First-principles data

| Formula | Space group | System | Functional | Result | experiment |
|---|---|---|---|---|---|
| LiCu<sub>2</sub>Si | Fm-3m | - | DFT (r2SCAN) | E<sub>form</sub> -0.21 eV per atom | - |
| CsAuTe | Pmma | - | DFT (r2SCAN) | E<sub>form</sub> -0.84 eV per atom | - |
| TaAl<sub>3</sub> | C2/m | - | DFT (r2SCAN) | E<sub>form</sub> -0.02 eV per atom | TaAl3 (I4/mmm): formation enthalpy -95.3 kJ/mol (298 K, Knudsen effusion mass spectrometry) |
| HgAlI<sub>4</sub> | P-1 | - | r2SCAN+rVV10 | ρ 5.28 g cm⁻³; signed distance to the hull of all other phases (positive above) -19 meV per atom; cohesive energy 2.32 eV per atom | - |
| ScMn<sub>2</sub>Ga<sub>5</sub> | I4/mmm | - | DFT (r2SCAN) | volume 15.5 Å³ per atom | - |
| La<sub>2</sub>Zn<sub>17</sub> | R-3m | - | DFT (r2SCAN) | volume 16.3 Å³ per atom | volume 16.89 Å³/atom (diffraction) |
| CdAlSbTe (11-20) surface | R3m | - | DFT (r2SCAN) | IP 5.30 eV | - |
| Mn<sub>5</sub>Co<sub>6</sub>Al | Cmmm | - | DFT (r2SCAN) | lowest antisite pair formation energy -0.35 eV | - |
| MnCo<sub>5</sub>Ga<sub>6</sub> (123) surface | Immm | - | DFT (r2SCAN) | H adsorption energy (r2SCAN) -0.33 eV; S adsorption energy (r2SCAN) -1.55 eV; hydrogen adsorption energy minus sulfur adsorption energy with the r2SCAN meta-GGA functional 1.22 eV | - |
| Mg7Ag12Ga | R3m | - | DFT (r2SCAN) | total magnetic moment per atom 0.00 Bohr magnetons per atom | - |
| Nb2O3 | C2/c | (31-1) surface | DFT (r2SCAN) | workfunction 4.05 eV | - |
| SmSbO<sub>4</sub> (012) surface | P2<sub>1</sub>/c | - | DFT (r2SCAN) | γ<sub>surf</sub> 1.22 J m-2 | - |
| Ca<sub>2</sub>OsAl<sub>3</sub> (21-30) surface | P6<sub>3</sub>/mmc | - | DFT (r2SCAN) | workfunction 3.30 eV | - |
| YAl2 | Cmmm | - | DFT (r2SCAN) | E<sub>form</sub> -0.39 eV per atom | YAl2 (Fd-3m): formation enthalpy -160 kJ/mol, or -0.554 eV per atom (give or take 0.026, at 298 K, by high-temperature Calvet calorimetry) |
| Y2Ag3 | I4/mmm | - | DFT (r2SCAN) | rigidity modulus 27 GPa; Young's modulus of elasticity 73 GPa | - |
| Y<sub>3</sub>AsS<sub>2</sub> | Immm | - | DFT (r2SCAN) | E<sub>form</sub> -2.14 eV per atom | - |